formula	space group	system	theory	remark	result	expt.
Pb2HfZrO6	R3m	+1.2% biaxial strain in the (11-20) plane	vdW-DF-cx	-	me* 0.37 mₑ	-
orthorhombic TaNbO₅	Pmn2₁	(001) in-plane biaxial strain of +2.4%	PET-MAD-S 1.6 (machine-learned potential)	-	elastic strain energy 11.06 meV per atom; average in-plane stress (σxx + σyy)/2 (tensile > 0) 4.951 GPa	-
GaP	-	(110) in-plane biaxial strain of -2%	PET-OMAD-S (machine-learned potential)	-	atomic volume 20 Å3/atom	unstrained GaP (F-43m): volume = 20.24 Å³/atom (diffraction)
orthorhombic In₆P₅As	C222	(001) in-plane biaxial strain of -0.8%	PBE	-	softest optical mode frequency at q = 0 (negative if unstable) 56.72 cm-1	-
Si4GeC2Sn	Pm	-	PBEsol	-	lattice constant a 6.023 angstrom; cell length b 3.352 angstrom; unit-cell edge length c 6.378 angstrom; ρ 4.225 g/cc; ⟨dNN⟩ 1.965 angstrom; conventional unit cell angle β 90.13 °	-
trigonal ZrPI	P3m1	-	LDA	-	bulk modulus K 35 GPa	-
rhombohedral LuScB₂S₆	R-3	-	PBEsol	-	atomic volume 20 Å3/atom	-
orthorhombic InB₃N₃P	Pmm2	-	GFN1-xTB (tight binding)	doubtful: it relaxed to a cell whose proportions differ from the given one's by over 8%	atomic volume 15 Å3/atom	-